Computed values

With r2SCAN, from the Fermi surface, we obtain for orthorhombic Al3AuNb3 (space group Cmcm) an average unscreened plasma frequency of 2.88 eV. With Meep, on r2SCAN+rVV10, we obtain for monoclinic Sn2Cu2Ba (space group C2/m) a 193 nm extinction ratio as a wire-grid polarizer of 10.5 dB and a wire-grid transmittance T at λ = 193 nm of 26 %. Calculations on orthorhombic Sn2LiTe3 (space group Immm) with Ziman's formula (on r2SCAN's electron-phonon coupling, with PBEsol's spin-orbit correction) yield a d ln ρe-ph/dT at T = 300 K (r2SCAN, SOC-corrected where applicable) of 0.342 % per K. Calculations on monoclinic Nb2Ti2C3 (space group C2/m) with r2SCAN, from the optical spectrum yield a ħω_p (Drude) of 3.34 eV. Calculations on tetragonal Ga2GeTe (space group I-42d) (gap: HSE06, wavelength: 589, thickness: 500) with r2SCAN with independent particles and HSE06's gap, at long wavelengths yield a static refractive index in the independent-particle approximation of 3.49 and a zero-frequency birefringence at the independent-particle level of 0.019. With r2SCAN, we obtain for monoclinic GdCN2Cl(001) surface (space group P2_1/m) a surface energy γ of 0.29 J m⁻². With r2SCAN+U, we obtain for tetragonal Mn2LaRaO6 (space group P4/mmm) a K0 of 168 GPa. With r2SCAN+rVV10, we obtain for trigonal IrAgK2Cl6 (space group P-3m1) a mean atomic volume of 26.6 Å³ per atom. Calculations on hexagonal TlMgY (space group P6_3/mmc) with r2SCAN yield a shear modulus G of 29 GPa and a modulus of elasticity in tension of 75 GPa. With r2SCAN, we obtain for YNiAl4 (space group Cmcm) an E_form of -0.58 eV/atom. Measurements on it find a formation enthalpy of -327 kJ/mol (high-temperature direct synthesis calorimetry). With r2SCAN+rVV10, we obtain for wurtzite CdS (space group P63mc) a K0 of 63 GPa. When it is measured, the bulk modulus is 60.7 GPa. Calculations on monoclinic CdSrB2O5 (space group C2/c) with r2SCANh yield a low-frequency dielectric constant of 8.7.